crystal	symmetry	functional	a-axis length [Å]	unit-cell parameter b [Å]	length of lattice vector c [Å]	measured
Pd2Ga	Pnma	r2SCAN meta-GGA	5.558	4.064	7.813	a = 5.483, b = 4.056, c = 7.786 Å (295 K, diffraction, on the paper's own axes)